Crystal, Space group, System, Functional, Average volume per atom [Å^3/atom], experimental value
Li2AuGe, F-43m, -, CHGNet 0.3.0 (machine-learned potential), 15.4, volume = 14.68 Å³/atom (diffraction)
VNbF6, I4/mmm, -, DFT-HSE06, 16.5, -
InAl2P2N, Imm2, -, DFT-r2SCAN, 18.3, -
stannite HgCu2GeS4, I-42m, -, r²SCAN+SOC, 19.8, volume = 19.84 Å³/atom (diffraction)
Re3N, P-6m2, -, r²SCAN+SOC, 12.2, -
ordered Ge0.875Si0.125, Cm, -, MACE-MPA-0 (machine-learned potential), 22.9, -
aluminum monotelluride, C2/m, -, DFT-r2SCAN, 25.0, -
Sc2S2Se, Immm, +2% strain applied along the [001] axis, DFT (LDA), 21.6, -